Calculated properties

compound  symmetry  case  theory  remark  EA [eV]  measured
2H-AgGaO2  No. 194  (10-10) surface, outermost layer AgO2, subsurface 2 Ga, from the bulk band edges  HSE06  -  4.38  -
Rb3SmP2S8  P21  (10-2) surface, ending in Rb over 2 S, S (out of PS2), Rb, PS (out of PS2) and P, from the bulk band edges  HSE06  4f levels left out  1.95  -
B4 ZnO  -  (10-10) surface, outermost layer ZnO, subsurface ZnO, from the bulk band edges  r2SCAN  -  4.94  electron affinity 4.6 eV ((10-10) face)
K2PdS8O26  No. 2  (001) surface, outermost layer O, subsurface O and K, from the bulk band edges  HSE06  -  4.24  -